## CuAlF₅ (Pmmm)
r2SCAN meta-GGA results
heat of formation: -2.95 eV per atom

## In₃GaP₄ (Pm)
HSE06 hybrid DFT results
calculated direct gap Eg^dir: 1.45 eV
crystal density: 4.60 g/cm³
E_hull (compound itself excluded from the hull): 26 meV/atom
experiment: In0.75Ga0.25P (P63mc): band gap = 1.6 eV (nanostructure, 10 K, photoluminescence assigned to band-to-band emission)